DFT results

When marcasite-type NiSe$_{2}$ is calculated with DFT (PBEsol), the mean atomic volume is 17.2 Å³/atom. In the lab, NiSe2 (Pa-3) shows a volume of 17.67 Å³/atom (diffraction).
We ran Boltzmann equation in the hybrid HSE06 on FeO (space group C2/c) (remark: without scattering by spins) and found that its ratio of κ$_{L}$ along the most conductive direction to that along the least conductive at 300 K (Boltzmann transport, HSE06) is 1.54, its smallest principal value of the HSE06 BTE lattice thermal conductivity tensor at 300 K is 6.09 W/(m·K) and its orientation-averaged phonon thermal conductivity at 300 K calculated with the HSE06 hybrid functional is 8.15 W/(m·K). As measured, FeO (Fm-3m) has a thermal conductivity of 2.3 W/(m K) (polycrystal, 298 K, laser flash).
When LiNdO$_{2}$ (space group P2$_{1}$/c) is calculated with DFT (r2SCAN), the calculated density is 6.15 g/cm3 and the decomposition energy ΔE$_{d}$ (compound minus competing phases) is -9 meV per atom.
We ran hybrid DFT (HSE06) on CuNbO$_{3}$F (space group P$\bar{1}$) (temperature: 300) (remark: without scattering by spins) and found that its lattice contribution to the thermal conductivity at 300 K, maximum over all directions (Boltzmann transport, HSE06) is 7.30 W/(m·K), its average isotopically pure lattice thermal conductivity at 300 K (BTE, HSE06) is 5.48 W/(m·K), its BTE-calculated a-axis lattice thermal conductivity κ$_{L}$ at T = 300 K at the HSE06 level is 5.08 W/(m·K), its κ$_{L}$ along b at 300 K (BTE, HSE06) is 4.61 W/(m·K) and its κ$_{L}$ along c at 300 K (HSE06, phonon BTE) is 5.98 W/(m·K).
We ran DFT (r2SCAN) on Fe$_{8}$Ga$_{2}$Ge (space group C2/m) and found that its calculated energy band gap is 0.00 eV.
When HgTi$_{3}$N$_{2}$ (space group P6$_{3}$/mmc) is calculated with DFT (r2SCAN), the formation enthalpy is -1.41 eV/atom.
We ran B3LYP on Mg$_{2}$CdZnO$_{4}$ (space group I$\bar{4}$2m) and found that its clamped-ion dielectric permittivity ε(∞) is 3.38, its lowest zone-center optical phonon frequency is 133 cm-1 and its highest phonon frequency at Γ with the non-analytical term correction is 626 cm-1.
We ran hybrid DFT (HSE06) on KTbCdTe$_{3}$ (space group Cmcm) and found that its maximum phonon frequency ω$_{max}$ at Γ (HSE06, no NAC) is 166 cm-1, its HSE06 Raman efficiency of the most intense line above 50 cm⁻¹ is 776.2 10⁻⁹ per cm and steradian, its HSE06 Raman efficiency summed over all non-longitudinal modes above 50 cm⁻¹ is 1987.1 10⁻⁹ per cm and steradian, its fraction of the total integrated Raman intensity in the strongest peak (HSE06) is 39 % and its frequency of the highest-intensity Raman-active mode at the HSE06 level is 124 cm-1.